We ran r²SCAN+D3(BJ) on β-BiI (C2/m) and found that its directionally averaged hole effective mass (harmonic mean) is 0.504 mₑ.

When the potassium manganese selenide KMnSe2 (R3m) is calculated with PET-OMat-S (machine-learned potential) (remark: not the ground state), the E_form is -0.73 eV per atom.

When 2H-SiC (P63mc) (initially wurtzite) is calculated with DFT (PBE), the K0 is 214 GPa. Experiment gives SiC (3C zinc blende, F-43m) a bulk modulus of 237 GPa (powder XRD in diamond anvil cell).

We ran DFT (PBEsol) on ZnMn2Se4 (Fd-3m) (-0.5% biaxial strain in the (001) plane) and found that its theoretical density is 5.733 g/cm³, its mean distance to the closest neighbouring atom is 2.452 Å, its shortest Mn–X distance (X in the first shell) is 2.514 Å, its longest Mn–X distance (X = first-shell neighbor) is 2.526 Å and its (001) out-of-plane strain is 0.672 %.

When AlB4P5 (Cm) is calculated with DFT (PBE) (remark: doubtful), the directionally averaged hole effective mass (harmonic mean) is 0.352 mₑ.

We ran DFT (PBEsol) on a 2D sheet of SnGeBi4Te8 (uniaxially strained by +1% along a shortest lattice vector) and found that its electron affinity (EA) is 4.39 eV.

When ordered Sn0.5Si0.5C (P3m1) ((0001) in-plane biaxial strain of +2.4%, no out-of-plane cell relaxation) is calculated with HSE06 hybrid DFT, the theoretical band-gap energy is 2.00 eV.

We ran DFT (PBE) on TlGaSeTe (Ima2) and found that its V/N is 30.2 Å^3/atom.